Calculated properties

1. cubic C4 Ta3 W1 (space group Pm-3m, No. 221): r2SCAN meta-GGA volume 11 Å³/atom
2. Cu2B2S3Se (space group Pc), +3% uniaxial strain along [100], other dimensions held: r2SCAN meta-GGA onset of strong absorption (10 per μm) 2.963 eV, reflectance at 589 nm 26.98 %, refractive index at 589 nm 3.161, extinction coefficient at 589 nm 0.001, refractive index at 193 nm 2.760, extinction coefficient at 193 nm 1.316
3. PuAu5 (space group P6/mmm): SCAN+rVV10 formation energy -0.3 eV/atom
4. tetragonal Mg2 Pb1 Sn2 Te5 (space group I4mm, No. 107), uniaxial strain ε = +3% along [110]: WC calculated band gap 0.4 eV
5. hexagonal Ba1 K1 Mo6 Se6 (space group P-6, No. 174): HSE06 hybrid DFT formation energy -0.9 eV/atom
6. tetragonal Ag1 Ni2 Pb1 (space group I4/mmm, No. 139): PBEsol+DMFT calculated band gap 0.0 eV
7. monoclinic Cd1 Cu2 S2 Se2 Si1 (space group C2, No. 5): HSE06 hybrid DFT calculated smallest direct gap 1.886 eV, hole mass (harmonic mean over directions) 0.470 m_e, shear modulus (Hill average) 28.18 GPa, Young's modulus (Hill average) 74.26 GPa, Poisson's ratio (Hill average) 0.317, longitudinal speed of sound in a polycrystal 4.667 km/s
8. BaHgSb2 (space group P4/nmm): DFT-LDA (remark: doubtful: it includes the strain energy of another functional's geometry) formation energy -0.6 eV/atom
9. rhombohedral Cr3 W4 (space group R-3m, No. 166): SevenNet-0 (machine-learned potential) shear modulus (Hill average) 45.43 GPa, Young's modulus (Hill average) 129.2 GPa, elastic constant C11 344.9 GPa, elastic constant C12 245.7 GPa, elastic constant C13 232.6 GPa, elastic constant C33 378.7 GPa
10. tetragonal Co3 Fe1 Zn4 (space group P4/mmm, No. 123): SevenNet-l3i5 (machine-learned potential) formation energy 0.0 eV/atom
11. orthorhombic Cd1 Cu2 Si1 Te4 (space group Ama2, No. 40): B3PW91 calculated band gap 1.6 eV
12. tetragonal Au8 Hf1 (space group I4/mmm, No. 139): MACE-MPA-0 (machine-learned potential) lowest optical phonon at the zone centre (negative if imaginary) 45.91 cm⁻¹
13. TiW2 (space group P63/mmc): r2SCAN meta-GGA density of states within about 0.4 eV of the Fermi level 0.531 states/eV per atom
14. tetragonal S1 Si1 Zr1 (space group P4/nmm, No. 129), -1% equibiaxial strain in (110): DFT (PBEsol) (remark: without LO-TO splitting) highest zone-center phonon 388 cm-1 [expt.: unstrained S1 Si1 Zr1 (tetragonal PbFCl-type, P4/nmm): highest zone-centre phonon = 347 cm⁻¹ (single crystal, 300 K, Raman spectroscopy)]
15. tetragonal Ag1 Ge1 In1 S4 (space group I-4, No. 82): TASK calculated band gap 2.8 eV
16. monoclinic In1 Nb1 O8 P2 (space group C2/m, No. 12), at 9 GPa: Hartree-Fock onset of strong absorption (10 per μm) 7.361 eV, reflectance at 589 nm 8.689 %, refractive index at 589 nm 1.836, extinction coefficient at 589 nm 0.000, refractive index at 193 nm 2.225, extinction coefficient at 193 nm 0.000
17. monoclinic Ag2 Hg1 Pb1 S2 Te2 (space group C2, No. 5), uniaxial strain ε = -2% along [010]: DFT (PBEsol) calculated band gap 0.0 eV
18. monoclinic Cu1 Ni3 Sn3 (space group Cm, No. 8): HSE06 hybrid DFT (remark: doubtful: it includes the strain energy of another functional's geometry) formation energy -0.1 eV/atom
19. UV2 (space group Fd-3m): HSEsol calculated band gap 0.0 eV
20. tetragonal C1 Li2 N2 (space group I4/mmm, No. 139), -0.5% equibiaxial strain in (001): r2SCAN meta-GGA electron effective mass 0.72 m_e
21. CoNi3Se4 (space group P-43m): r2SCAN meta-GGA lowest optical phonon at the zone centre (negative if imaginary) 87.40 cm⁻¹
22. tetragonal Al5 Co4 W1 (space group P4/mmm, No. 123): PET-OMat-S (machine-learned potential) volume 12 Å³/atom
23. tetragonal Cr1 In1 Pt2 (space group P4/mmm, No. 123): DFT (PBEsol) shear modulus (Hill average) 77.68 GPa, Young's modulus (Hill average) 204.3 GPa, highest zone-centre vibration of the computed cell 228.6 cm⁻¹, largest spin moment on one atom 3.486 μB, Poisson's ratio (Hill average) 0.315, longitudinal speed of sound in a polycrystal 4.441 km/s
24. FeSi2 (space group Cmce): WC electron effective mass 5.68 m_e